Computed values

## zinc blende ScN
HSEsol results
calculated VBM–CBM gap: 3.58 eV
experimental value: ScN (rock salt, Fm-3m): band gap 1.2 eV (ARPES)